Simulation summary

At the r²SCAN level, a two-dimensional structure of ZrTiSe2Te2 (remark: doubtful) shows an E_vac − E_CBM of 5.03 eV.

At the PBEsol level, a neutral sulfur vacancy (site 3 of 3) in a sheet of SnPt2S3Se3 (simulation box of 27 atoms) (remark: doubtful) shows an E_vac − E_CBM of 4.55 eV.

According to PBE, the ordered Ga0.8Al0.2P (100) surface in Imm2 (d_slab = 7.8 Å) (remark: doubtful: the k-points may have missed a band edge, or a crossing of bands) has an E_vac − E_CBM of 4.10 eV.

At the PBE level, the hexagonal zinc telluride (11-20) surface in P63mc (d_slab = 6.4 Å) shows an E_vac − E_CBM of 3.46 eV. When ZnTe (F-43m) is measured, the electron affinity is 3.53 eV.

At the revPBE level, the LiNbO3-type lithium metatantalate (11-20) surface (d_slab = 10.2 Å) shows an E_vac − E_CBM of 3.38 eV.

At the r²SCAN level, the ordered Sc0.5Al0.5N (010) surface in Pmmn (d_slab = 10.9 Å) shows an E_vac − E_CBM of 2.63 eV.

At the PBEsol level, the Al4GeO8 (001) surface in C2/m (d_slab = 22.7 Å) shows an E_vac − E_CBM of 4.62 eV.

According to LDA, a two-dimensional structure of GeSb2Se4 in R3m (1 layer thick) (remark: doubtful) has an E_vac − E_CBM of 4.79 eV.